Simulation summary

| compound | space group | case | method | remark | result | observed |
|---|---|---|---|---|---|---|
| bixbyite In2O3 | Ia-3 | - | r2SCAN+rVV10 | - | incompressibility 174 GPa | bulk modulus = 184 GPa (powder, synchrotron XRD in diamond anvil cell at room temperature) |
| L21 Pd2TiSn | - | - | rev-vdW-DF2 | - | volume per atom 16.6 Å³/atom | - |
| face-centered cubic Ir | - | - | MS2 | - | magnetic moment per atom 0.00 μ_B/atom | - |
| C15 NbCr2 | - | - | rev-vdW-DF2 | - | elastic stiffness constant C33 304 GPa; elastic stiffness constant C44 64.7 GPa; elastic stiffness constant C66 64.7 GPa | - |
| PbCrO4 | P21/c | - | PBEsol, at 300 K with vibrations, on the crystal relaxed again in that | - | volume per atom 14.8 Å³/atom | volume = 14.67 Å³/atom (diffraction) |
| spinel CdIn2O4 | - | geometry optimized with r2SCAN | r2SCAN with independent particles and HSE06's gap, where absorption reaches 1 per μm | by direct transitions alone, 0.41 eV above the indirect gap | theoretical optical bandgap 2.93 eV | - |
| CsYTe3O8 | No. 148 | geometry optimized with r2SCAN | G0W0@r2SCAN, plus r2SCAN's shift by spin-orbit coupling | - | theoretical E_g^dir 5.36 eV | - |
| Mg48Si34O85(OH)62 | No. 6 | - | HSE06 | - | enthalpy of formation -2.36 eV/atom | formation enthalpy = -71425 kJ/mol (antigorite, 298.15 K) |